First-principles data

In experiments on Cd0.2Zn0.8S (alloy, F-43m), the band gap is 3.25 eV (film, 190 nm, optical absorption). r2SCAN gives ordered Cd0.2Zn0.8S (space group Cm) a calculated maximum bandgap in the neighbourhood of the Fermi energy of 2.326 eV and a calculated energy of the lowest unoccupied state relative to the highest occupied state of 2.326 eV.
v2-sregTM predicts that the HgAsP(11-20) surface (space group R3m) (8.7 Å thin film) has a calculated bandgap energy of 0.22 eV.